First-principles data

| Crystal | Symmetry | Case | Method | Calculated lowest direct bandgap [eV] | measured |
|---|---|---|---|---|---|
| orthorhombic Ga₃InPAs₃ | Pmm2, no. 25 | - | GW (G0W0@PBE) | 0.835 | - |
| tetragonal GaInN₂ | P-4m2, no. 115 | - | GW (G0W0@PBE) | 0.707 | In0.5Ga0.5N (alloy, wurtzite, P63mc): band gap = 1.75 eV (film, 295 K, optical absorption) |
| PtSn₂S₃Se₃ | - | ultrathin sheet | DFT (r2SCAN) | 1.558 | - |
| MgZnSn2O6 | R3 | - | DFT-PBEsol | 2.034 | - |
| monoclinic CdSnO₂ | P2₁/m, no. 11 | - | DFT-PBE | 0.975 | - |
| tetragonal TlAgI₂ | P4/mmm, no. 123 | on the lattice of KTlI2 | HSE06@PBE | 2.028 | - |
| GaN | P63/mmc | - | GW (G0W0@PBE) | 2.797 | GaN (wurtzite, P63mc): band gap = 3.4 eV (at Γ) |
| Mg2ZnCl6 | C2/m | +2% biaxial strain in the (001) plane, other dimensions held | HSE06@PBE | 5.951 | - |
| YGaN2 | P3m1 | on the lattice of InGaN2 | HSEsol | 2.750 | - |
| rock-salt rubidium bromide | Fm-3m, no. 225 | -1% biaxial strain in the (001) plane | PBE0@PBE | 6.298 | unstrained RbBr (NaCl structure, Fm-3m): band gap = 7.2 eV |
| orthorhombic ZrGeTe₄ | Cmc2₁, no. 36 | +1.5% shear strain between [100] and [001] | GLLB-SC | 0.704 | - |
| hexagonal indium monotelluride (InTe) | P-6m2, no. 187 | -0.75% biaxial strain in the (0001) plane | DFT (r2SCAN) | 0.776 | unstrained InTe (tetragonal TlSe-type, I4/mcm): band gap = 0.4 eV (77 K, scanning tunnelling spectroscopy) |
| orthorhombic zirconium titanate (ZrTiO₄) | Cmmm, no. 65 | +2% biaxial strain in the (001) plane | hybrid DFT (HSE06) | 3.745 | unstrained ZrTiO4 (alloy, Pbcn): band gap = 3.65 eV (diffuse reflectance at room temperature) |
| NaLiBa2P2 | P-62m | - | DFT-PBEsol | 0.742 | - |
| tetragonal stannic oxide (SnO₂) | P4₂/mnm, no. 136 | on the lattice of TiO2 | DFT (r2SCAN) | 3.660 | unstrained SnO2 (P42/mnm): band gap = 3.62 eV (300 K) |
| tetragonal In₂Sc₃N₅ | I4/mmm, no. 139 | +1.5% uniaxial strain along [001] | DFT-PBE | 0.597 | - |
| zinc-blende BP | F-43m | -2% uniaxial strain along [110] | DFT-PBEsol | 3.039 | BP (F-43m): smallest direct gap = 4.25 eV (film, photo- and electroreflectance) |
| zinc(II) selenide (ZnSe) | - | +2% uniaxial strain along [111], other dimensions held | B3PW91 | 2.404 | unstrained ZnSe (F-43m): band gap = 2.71 eV (direct) |
| monoclinic SnSiO₄ | P2₁, no. 4 | -1.6% biaxial strain in the (100) plane | DFT (LDA) | 2.771 | - |
| rhombohedral PdSr₄O₆ | R-3c, no. 167 | on the lattice of Ca4PdO6 | DFT-PBE | 1.649 | - |
| hexagonal hafnium orthosilicate (HfSiO₄) | P6₃mc, no. 186 | - | DFT (LDA) | 4.707 | - |
| trigonal ZnHgS₂ | P3m1, no. 156 | -0.8% uniaxial strain along [0001] | HSE06@PBE | 1.340 | - |
| ScInO3 | R3c | -4.5% biaxial strain in the (0001) plane | DFT (r2SCAN) | 3.723 | - |
| rhombohedral Sc₂SeTe₂ | R3m, no. 160 | - | GW (G0W0@PBE) | 2.261 | - |
| In2Ga2SSe3 | P3m1 | -1% uniaxial strain along [11-20] | hybrid DFT (HSE06) | 1.303 | - |
| monoclinic Ge₂STe | Cm, no. 8 | -2.4% uniaxial strain along [100] | hybrid DFT (HSE06) | 0.903 | - |
| rhombohedral BST50 (BaSrTi₂O₆) | R3m, no. 160 | - | HSEsol | 3.720 | BaSrTi2O6 (alloy, Pm-3m): smallest direct gap = 3.96 eV (film, optical transmittance) |
| α-germanium(IV) nitride | - | - | HSE06@PBE | 3.765 | - |
| cubic SrTiO3 | Pm-3m | - | GW (G0W0@PBE) | 3.669 | smallest direct gap = 3.75 eV (perovskite, ellipsometry) |
| monoclinic NbTaAl₂O₈ | Cm, no. 8 | +1.5% biaxial strain in the (001) plane, other dimensions held | HSE06@PBE | 5.778 | - |
| MgPbO2 | P4mm | - | r2SCAN+D3(BJ) | 2.656 | - |
| tungsten sulfoselenide (WSeS) | - | ultrathin sheet | GFN1-xTB (tight binding) | 2.102 | - |